DFT results

Compound; Space group; experiment; Functional; Mean atomic volume [Å³/atom]
Sr2CuO3; Immm; volume = 14.54 Å³/atom (diffraction); PBE; 15.0
BN; P-6m2; BN (F-43m): volume = 5.91 Å³/atom (diffraction); vdW-DF-cx; 8.7
CaMg5W2O12; No. 2; -; r2SCAN; 10.9
B2 RuAl; Pm-3m; volume = 13.39 Å³/atom (diffraction); PBEsol; 13.2
TiSn2GeO8; No. 2; -; MACE-MPA-0 (machine-learned potential); 11.4
L10 CuNi; -; -; PBE; 11.4
O3-NaCoO2; No. 166; -; r2SCAN+rVV10; 9.2
ordered GeS0.5Te0.5; No. 8; -; PET-OMAD-S (machine-learned potential); 23.1